formula & space group & system & experimental value & theory & remark & result \\
\hline
BePb3Te3S & R3m & - & - & DFT-LDA & - & electron effective mass 1.12 m_e \\
C5HfSi3Ta & #8 & - & - & EV93 & - & density of states within about 0.2 eV of the Fermi level 0.185 states/eV per atom \\
HfNb4 & #12 & in the unit cell of TiNb4 & - & DFT (PBEsol) & - & bulk modulus 194 GPa \\
D022 Pt3V & - & ε_biax = -1.5% in the (100) plane & unstrained Pt3V (I4/mmm): volume 14.36 Å³/atom (diffraction) & MACE-MPA-0 (machine-learned potential) & - & volume 14.8 Å³/atom \\
C8H6O4S2W & #2 & pressurized to 2 GPa & - & r2SCAN+rVV10 & - & electron effective mass 2.88 m_e \\
MoPtSe2Te2 & #8 & - & - & r2SCAN+rVV10 & - & formation energy -0.29 eV/atom \\
ClGeH3 & #36 & pressurized to 1 GPa & - & HSE06+D3 & - & computed band gap 6.04 eV \\
MgO4SnZn2 & #25 & - & - & r2SCAN+rVV10 & doubtful: it includes the strain energy of another functional's geometry & formation energy -1.85 eV/atom \\
Hg3S5Zn2 & #119 & +1% [001] uniaxial strain, lateral dimensions fixed & - & r2SCAN meta-GGA & - & hole mass (harmonic mean over directions) 0.195 m_e; energy relative to the unstrained cell 0.544 meV/atom; uniaxial stress, positive in tension 0.857 GPa \\
CoTa & #123 & - & - & HSE06 hybrid DFT & doubtful: a missing or small moment may come from starting with too little spin, or none & formation energy 0.23 eV/atom \\
H6NiRb3 & #225 & - & - & N12 & without LO-TO splitting & highest zone-center phonon 1612 cm-1 \\
MnCu4Al5 & P4/mmm & - & - & PBEsol+DMFT & - & computed band gap 0.00 eV \\